DFT results

Compound  Symmetry  Case  Method  Remark  Result  observed
CaYAgS3 (calcium yttrium silver sulfide)  #11  (100) facet, 7.3 Å film  HSE06 hybrid DFT  -  mean distance to the closest neighbouring atom 2.563 Å; film thickness t from the outermost nuclear positions 6.377 Å; shortest interatomic contact 2.471 Å  -
Sc-Rh-Pt-Zn compound Sc4RhPt2Zn  #166  (10-10) facet, 6.6 Å film  DFT-LDA  -  workfunction 3.14 eV  -
BaIrAs2  Cmcm  (001) surface, 9.0 Å film  DFT-LDA  -  workfunction 3.18 eV  -
Ba2In2Bi2P  C2/m  Si substituting for Bi, 1 in 8  GGA-PBEsol  doubtful  substitution energy E_sub 1.02 eV  -
scheelite-type yttrium orthovanadate  -  Ta at the vanadium position, 1 in 4  r2SCAN+rVV10  -  computed largest Eg near the Fermi energy 3.222 eV; computed energy of the lowest unoccupied state relative to the highest occupied state 3.222 eV  YVO4 (I41/amd): optical gap = 3.78 eV (at an unstated temperature, by optical absorption, on a single crystal)
Mg-Pd compound MgPd2  #62  (010) facet, 8.2 Å film  PET-OMAD-S (machine-learned potential)  -  γ_surf 1.43 J m-2  -
InZnNO  #26  neutral O monovacancy, 32-atom cell, from the pure elements  r2SCAN meta-GGA  -  ΔEf 3.86 eV  -
Mn-Pd-Cu compound MnPd4Cu4  #139  (110) facet, 11.1 Å film  PBEsol+DMFT  -  maximum dynamically screened moment of a d shell in the paramagnetic state 3.914 Bohr magnetons; largest instantaneous d-shell moment m_inst 4.012 Bohr magnetons  -
Cu2Ag2TiTe4  C2  -  revPBE0  -  median of the optical transition energies 4.513 eV  -
Ti4Nb4Si5Ge3  Pm  neutral Nb vacancy (next to 4 Ge, 2 Nb, 4 Si and 2 Ti), 32-atom cell, from the pure elements  BLYP  doubtful: it includes the strain energy of another functional's geometry  ΔEf 0.55 eV  -
Y-Ag compound Y3Ag8  -  thin (001)-oriented layer, about 11 Å thick ({210} on the underlying cubic axes), with Au for the outermost Ag  r2SCAN meta-GGA  -  electronic density of states near the Fermi level (within about 0.2 eV) 0.607 states/eV per atom  -
Ba2LaRuO6 (barium lanthanum ruthenium oxide)  #148  -  r2SCAN+D3(BJ)  not the ground state  highest spin magnetic moment among all atomic sites 1.820 Bohr magnetons  Ba2LaRuO6 (P-1): ordered moment = 1.96 μB (powder, for Ru, neutron diffraction)